Computed values

- Ga5AlAs6 in Cm: GFN1-xTB (tight binding) lowest optical phonon at the zone centre (negative if imaginary) 45.70 cm⁻¹
- LaNbC2 in P4/mmm: r²SCAN lowest optical phonon at the zone centre (negative if imaginary) -501.6 cm⁻¹
- ZrTe2 in P-3m1, +2% (0001) biaxial strain, out-of-plane dimension fixed: LDA lowest optical phonon at the zone centre (negative if imaginary) 102.5 cm⁻¹
- Zr2SiN4 in I-42d: PET-OMAD-S+D3(BJ) (machine-learned potential) lowest optical phonon at the zone centre (negative if imaginary) 129.6 cm⁻¹
- TiMoCo2Si2 in P21/m: PET-OMat-S (machine-learned potential) lowest optical phonon at the zone centre (negative if imaginary) 141.6 cm⁻¹
- Ta2Si in I4/mcm, +2% (100) biaxial strain, out-of-plane dimension fixed: LDA lowest optical phonon at the zone centre (negative if imaginary) 97.56 cm⁻¹
- MgNi2O3 in P-3m1, biaxial ε∥ = -1%, (0001) plane: PET-OMat-S (machine-learned potential) lowest optical phonon at the zone centre (negative if imaginary) 160.4 cm⁻¹
- ScInTiSiO7 in P1: MACE-MPA-0 (machine-learned potential) lowest optical phonon at the zone centre (negative if imaginary) 105.8 cm⁻¹
- fluorite-type CoSi2 in Fm-3m, +2.4% uniaxial strain along [111], other dimensions held: CHGNet 0.3.0 (machine-learned potential) lowest optical phonon at the zone centre (negative if imaginary) -73.57 cm⁻¹
- Cd3BeSe3Te in P3m1: PBEsol lowest optical phonon at the zone centre (negative if imaginary) 28.31 cm⁻¹
- TaNbBi2 in Imm2: PBE lowest optical phonon at the zone centre (negative if imaginary) 74.10 cm⁻¹
- GaAlN2 in P3m1: PBEsol lowest optical phonon at the zone centre (negative if imaginary) 116.2 cm⁻¹, mean electronic relative permittivity 5.133, long-wavelength refractive index (mean over directions) 2.266, birefringence (extraordinary less ordinary index) 0.038 [experimental value: Al0.5Ga0.5N (alloy, P63mc): electronic permittivity 4.4 (film, in the basal plane, infrared ellipsometry)]
- MgZr2N3Cl in P4/mmm: PET-OMAD-S (machine-learned potential) lowest optical phonon at the zone centre (negative if imaginary) 85.91 cm⁻¹
- BaPI in Cc, biaxial ε∥ = +2.4%, (010) plane: PET-OMat-S (machine-learned potential) lowest optical phonon at the zone centre (negative if imaginary) 14.19 cm⁻¹
- PtInAl in F-43m: PET-OMat-S (machine-learned potential) lowest optical phonon at the zone centre (negative if imaginary) 154.4 cm⁻¹
- wurtzite InSb, biaxial ε∥ = +2%, (0001) plane: LDA lowest optical phonon at the zone centre (negative if imaginary) 29.11 cm⁻¹
- AgCuNiSn in Pmm2: PET-OMat-S (machine-learned potential) lowest optical phonon at the zone centre (negative if imaginary) 49.33 cm⁻¹
- In2CO in R-3m: SevenNet-l3i5 (machine-learned potential) lowest optical phonon at the zone centre (negative if imaginary) -101.5 cm⁻¹
- HfTiSe4 in Cmmm: PET-OMat-S (machine-learned potential) lowest optical phonon at the zone centre (negative if imaginary) -54.89 cm⁻¹
- TiTa8AlC6 in P-6m2: PET-OMat-S (machine-learned potential) lowest optical phonon at the zone centre (negative if imaginary) 30.71 cm⁻¹
- antifluorite Mg2Pb: PET-OMat-S (machine-learned potential) lowest optical phonon at the zone centre (negative if imaginary) 160.2 cm⁻¹
- LiAgIn2S4 in I-4: PBEsol lowest optical phonon at the zone centre (negative if imaginary) 51.71 cm⁻¹
- fluorite-type LuH2 in Fm-3m, -3% biaxial strain in the (001) plane, other dimensions held: r²SCAN (remark: doubtful) lowest optical phonon at the zone centre (negative if imaginary) 1064 cm⁻¹
- Au3AgIn in P3m1: PET-OMat-S (machine-learned potential) lowest optical phonon at the zone centre (negative if imaginary) 45.62 cm⁻¹